DFT results

According to DFT (r2SCAN), Mg2CdCaSe4 (Cm) (+1% biaxial strain in the (001) plane) has an average volume per atom of 29.3 Å³/atom.
According to DFT (PBE), monoclinic Co₃NiSi₈ (C2/m, no. 12) (biaxial ε∥ = +1.5%, (100) plane) has an average volume per atom of 13.2 Å³/atom.
At the DFT (PBEsol) level, monoclinic YSc₃InN₅ (Cm, no. 8) (biaxial ε∥ = +1%, (010) plane) shows an average volume per atom of 12.3 Å³/atom.
At the DFT (r2SCAN) level, hexagonal Li₂Fe₃TeO₈ (P6₃mc, no. 186) (remark: doubtful: the cell isn't fully relaxed) shows an average volume per atom of 10.5 Å³/atom.
At the PET-OMAD-S (machine-learned potential) level, rhombohedral Cs₃LuI₃Br₃ (R3m, no. 160) (under 1 GPa pressure) shows an average volume per atom of 44.9 Å³/atom.
At the vdW-DF2 level, α-SnO (P4/nmm) (remark: doubtful: it relaxed to a cell whose proportions differ from the given one's by over 8%) shows an average volume per atom of 22.3 Å³/atom. In the lab, SnO (P4/nmm) shows a volume of 17.46 Å³/atom (diffraction).
At the DFT (PBEsol) level, hexagonal InAlO₃ (P6₃/mmc, no. 194) shows an average volume per atom of 10.9 Å³/atom.
At the PET-MAD-S 1.6 (machine-learned potential) level, monoclinic YGa₂Al₃N₆ (Cm, no. 8) shows an average volume per atom of 11.9 Å³/atom.
According to SevenNet-l3i5 (machine-learned potential), hexagonal MnTe (P6₃/mmc, no. 194) (remark: doubtful: it relaxed to a cell whose proportions differ from the given one's by over 8%) has an average volume per atom of 22.8 Å³/atom. In experiments on MnTe (Fm-3m), the volume is 26.73 Å³/atom (diffraction).
According to PET-OMat-S (machine-learned potential), rhombohedral SnGe₄S₂Se₃ (R3m, no. 160) (biaxial ε∥ = +2%, (101̄0) plane) has an average volume per atom of 24.3 Å³/atom.
At the DFT (LDA) level, LiRhSc2 (Fm-3m) shows an average volume per atom of 16.4 Å³/atom.
At the DFT (PBE) level, rhombohedral Ga₃AlN₄ (R3̄m, no. 166) (biaxial ε∥ = +0.75%, (0001) plane) shows an average volume per atom of 9.5 Å³/atom.
According to MACE-MPA-0 (machine-learned potential), PrPt4In (F-43m) (+1% biaxial strain in the (001) plane) has an average volume per atom of 19.4 Å³/atom.
According to PET-MAD-S 1.6 (machine-learned potential), tetragonal Nb₂Mo₂GeSi₇ (P4mm, no. 99) has an average volume per atom of 14.1 Å³/atom.
According to vdW-DF, SnAl2 (Pnnm) (remark: doubtful: it relaxed to a cell whose proportions differ from the given one's by over 8%) has an average volume per atom of 26.2 Å³/atom.
According to DFT (PBE), InTe2 (P-3m1) has an average volume per atom of 30.8 Å³/atom.